Calculated properties

formula & symmetry & case & method & remark & result & expt. \\
\hline
hexagonal TiMoN$_{2}$ (11-20) & P-6m2, #187 & slab thickness = 8.5 Å & DFT (PBEsol) & - & work function φ 4.10 eV & - \\
K2Sb4S7 & C2/c & Pb substituting for Sb (4-fold site), 1 in 8 & DFT (r2SCAN) & - & lattice parameter along the a axis 10.36 angstrom; lattice constant b 7.900 angstrom; lattice parameter c 17.88 angstrom; mean dopant–neighbour distance over the 4 closest atoms 2.856 angstrom; change in average atomic volume 0.131 % & - \\
tetradymite (Bi$_{2}$Te$_{2}$S) & - & - & PET-MAD-S 1.6+D3(BJ) (machine-learned potential) & - & atomic volume 31.3 A^3/atom & volume = 32.48 Å³/atom (diffraction) \\
tetragonal GaAlP$_{2}$ & P-4m2, #115 & Ge substitutional on Ga, 1 in every 8 substituted & r2SCAN+D3(BJ)-ATM & doubtful & ΔE$_{sub}$ 1.95 eV & - \\
monoclinic Ba$_{3}$Zn$_{2}$As$_{4}$ (010) & C2/m, #12 & slab thickness = 9.0 Å & PET-OMat-S+D3(BJ) (machine-learned potential) & - & surface energy σ 0.78 J/m² & - \\
tetragonal Zr$_{2}$Ga (101) & I4/mcm, #140 & slab thickness = 4.2 Å & DFT (PBEsol) & - & surface energy σ 1.87 J/m² & - \\
2H-tungsten ditelluride & - & 2D sheet, 1-layer & PBE+rVV10L & - & calculated energy gap 1.11 eV & WTe2 (1T' monolayer, Pmn21): band gap = 0.06 eV (monolayer, film, ARPES) \\
HfZrS4 & P2/m & sheet, 2 layers & HSEsol & - & calculated energy gap 1.74 eV & - \\
monoclinic HfO2 & P21/c & - & DFT (r2SCAN) & - & lattice parameter along the a axis 5.093 angstrom; lattice constant b 5.159 angstrom; lattice parameter c 5.269 angstrom; crystallographic density D$_{x}$ 10.24 g/cm³; mean nearest-neighbour distance 2.066 angstrom; angle β between the conventional lattice vectors a and c 99.48 ° & a = 5.116, b = 5.172, c = 5.295 Å (on the paper's own axes), density = 10.108 g/cm³ (monoclinic, baddeleyite type, 298 K, X-ray density) \\
monoclinic Al$_{4}$C$_{2}$SO & Pm, #6 & - & DFT (PBEsol) & - & atomic volume 14.2 A^3/atom & - \\
orthorhombic Mg$_{3}$ZnS$_{3}$O & Amm2, #38 & neutral vacancy on the Zn sublattice, 32-atom cell, μ$_{i}$ = μ$_{i}$(pure element) & DFT (r2SCAN) & - & E$_{form}$ 3.80 eV & - \\
monoclinic Hf$_{2}$CN (100) & C2/m, #12 & slab thickness = 9.7 Å & DFT (PBEsol) & - & work function φ 3.29 eV & - \\
monoclinic CoPtSi$_{2}$ (001) & P2$_{1}$, #4 & slab thickness = 14.4 Å & DFT (PBEsol) & - & work function φ 5.04 eV & - \\
Ta2NbC3 & Immm & neutral Ta vacancy, 30-atom cell & DFT (PBE) & - & average outward breathing displacement of the defect's nearest neighbours 0.049 angstrom; maximum atomic displacement in the host lattice 0.116 angstrom & - \\
BaSrCuO3 & Imm2 & (010) surface, 4.0 Å film & DFT (PBE) & doubtful: it includes the strain energy of another functional's geometry & surface energy σ 0.77 J/m² & - \\
GeBi2Te4 & R-3m & - & DFT (r2SCAN) & doubtful: it includes the strain energy of another functional's geometry & formation energy from the elements -0.19 eV atom⁻¹ & formation enthalpy = -114 kJ/mol \\